First-principles data

Task: estimate the PBEsol result for NbRh3 (space group Pm-3m) (-3% biaxial strain in the (110) plane).
Answer: V/N 14 Å³ per atom
As measured, unstrained NbRh3 (Pm-3m) has a volume of 14.43 Å³/atom (diffraction).

Task: estimate the HSE06 result for Na2HgSiS3Se (space group Cm).
Answer: formation energy -0.8 eV atom⁻¹

Q: What does optPBE-vdW give for Ag2CdGeTe2Se2 (space group C2)?
A: The formation energy is -0.2 eV atom⁻¹.

Q: What does vdW-DF-cx give for In4NSb3 (space group Pmm2)?
A: The V/N is 30 Å³ per atom.

Q: What does PBEsol give for LaEu3Fe4C4 (space group I4mm) (remark: without LO-TO splitting)?
A: The top zone-centre optical mode is 586 cm-1.

Task: estimate the r2SCAN result for Li2CdSiSe2Te2 (space group Fmm2) (remark: doubtful).
Answer: electron band mass 0.27 m₀

Task: estimate the r2SCAN result for InGa2Al3P6 (space group P3m1) (remark: without LO-TO splitting).
Answer: top zone-centre optical mode 472 cm-1

Q: What does r2SCAN give for Sn2PbSi (space group P-6m2) (uniaxial strain ∥ [0001]: -3%, transverse dimensions constant)?
A: The lowest zone-centre optic mode frequency (negative when imaginary) is 16.21 cm-1.

Task: estimate the HSE06 result for RbAu2PSe4 (space group I222) (at 1.5 GPa).
Answer: V/N 28 Å³ per atom

Task: estimate the r2SCAN result for Cd2Mg3ZnTe6 (space group P1).
Answer: incompressibility 40 GPa

Task: estimate the HSE03+SOC result for Ca2HfZrSbP3 (space group Pm) (-1% biaxial strain in the (001) plane).
Answer: calculated energy gap 0.0 eV

Q: What does HSE12s give for Ta2W4Mo (space group R-3m)?
A: The DOS within ~0.2 eV of EF is 0.302 states/eV per atom.

Q: What does MACE-MPA-0 (machine-learned potential) give for Zr5Zn (space group P-62m)?
A: The elastic stiffness constant C44 is 39.52 GPa, the isotropic Poisson ratio (VRH) is 0.343, the longitudinal wave velocity of the polycrystalline aggregate is 4.535 km/s, the S-wave velocity of the polycrystalline material is 2.218 km/s and the Debye temperature ΘD from the average sound velocity is 265.6 K.

Task: estimate the r²SCAN+D3(BJ) result for Zr3SSe5 (space group P3m1) (at 2 gigapascals).
Answer: V/N 24 Å³ per atom

Q: What does PET-OMat-S (machine-learned potential) give for Mg2CdZnTe4 (space group Cm) (-0.75% axial strain in the [010] direction)?
A: The V/N is 34 Å³ per atom.

Task: estimate the PBEsol result for TeS (space group P1) ((001) plane strained biaxially by -3%, remaining dimensions unchanged).
Answer: mean nearest-neighbour (NN) spacing 2.397 Å, minimum first-shell coordination distance d_min of Te 2.531 Å and maximum first-shell Te–neighbour separation r_max 2.577 Å

Q: What does PBEsol+SOC give for Ti (space group P6/mmm)?
A: The calculated energy gap is 0.0 eV.
Measurements on Ti (hexagonal) find a band gap of 0 eV (a metal, no gap).

Q: What does r²SCAN+rVV10 give for NaRuF6 (space group R-3)?
A: The total magnetic moment per atom is 0.4 μB/atom.

Task: estimate the RPA@r²SCAN result for NaLiBe2P2 (space group P-3m1) (remark: doubtful: it includes the strain energy of another functional's geometry).
Answer: formation energy -0.6 eV atom⁻¹

Q: What does MACE-MPA-0 (machine-learned potential) give for Sb2Al3N5 (space group I-4m2) (at 3 gigapascals)?
A: The lowest zone-centre optic mode frequency (negative when imaginary) is -304.8 cm-1.

Task: estimate the LDA result for GaSb ((111) in-plane biaxial strain of -1.2%).
Answer: strain energy 3.154 meV/atom and direction-averaged in-plane stress σip (positive for tension) -1.556 GPa

Q: What does HSE06 give for MgZn4S3Te2 (space group Imm2) (-1% uniaxial strain along [100])?
A: The calculated smallest valence-to-conduction band gap at the same k-point is 2.051 eV.

Task: estimate the PBEsol on HSE06 bands+SOC result for Ga3BN3P (space group P3m1).
Answer: one-third of the trace of the electron mobility tensor at 300 K 1255 cm² V⁻¹ s⁻¹, μn (⊥ c, T = 300 K) 1196 cm² V⁻¹ s⁻¹, 300 K electron mobility along the crystallographic c-axis 1374 cm² V⁻¹ s⁻¹, 300 K hole mobility μp, avg. over crystal directions 104.4 cm² V⁻¹ s⁻¹, in-plane (ab) hole mobility at 300 K 156.5 cm² V⁻¹ s⁻¹ and μh along c at 300 K 0.088 cm² V⁻¹ s⁻¹

Task: estimate the HSE06 result for PbBi2SnO6 (space group R3).
Answer: lowest zone-centre optic mode frequency (negative when imaginary) 66.78 cm-1

Q: What does PET-OMat-S (machine-learned potential) give for half-Heusler HfPtPb?
A: The shear modulus (VRH average) is 54.99 GPa, the VRH-averaged elastic modulus E is 143.7 GPa, the elastic stiffness constant C11 is 186.2 GPa, the elastic stiffness constant C12 is 92.05 GPa, the elastic stiffness constant C44 is 61.03 GPa and the isotropic Poisson ratio (VRH) is 0.306.

Q: What does PBEsol give for Li2BaCaAs2 (space group P-3m1) (in the unit cell of Li2BaCaP2)?
A: The lowest zone-centre optic mode frequency (negative when imaginary) is 82.48 cm-1.

Q: What does PBEsol give for Mo4CuGa (space group I422)?
A: The ρλ figure of merit for basal-plane transport is 25.86 10⁻¹⁶ Ω m², the ρ × λ parallel to the c axis is 20.33 10⁻¹⁶ Ω m², the isotropic Poisson ratio (VRH) is 0.345, the longitudinal wave velocity of the polycrystalline aggregate is 5.812 km/s, the S-wave velocity of the polycrystalline material is 2.824 km/s and the Debye temperature ΘD from the average sound velocity is 386.6 K.

Task: estimate the MS1 result for Li4CdN2 (space group R-3m).
Answer: V/N 11 Å³ per atom

Q: What does WC give for BaPbSe2 (space group P4/mmm)?
A: The V/N is 32 Å³ per atom.

Q: What does r2SCAN give for Rb2Na2SeTe (space group P4mm) (in the unit cell of K2Na2SeTe) (remark: without LO-TO splitting)?
A: The top zone-centre optical mode is 203 cm-1.

Q: What does WC give for LaSc3O6 (space group R-3) (remark: doubtful: it includes the strain energy of another functional's geometry)?
A: The formation energy is -3.6 eV atom⁻¹.

Task: estimate the rVV10 result for Sn2TiSe6 (space group C2/m).
Answer: V/N 26 Å³ per atom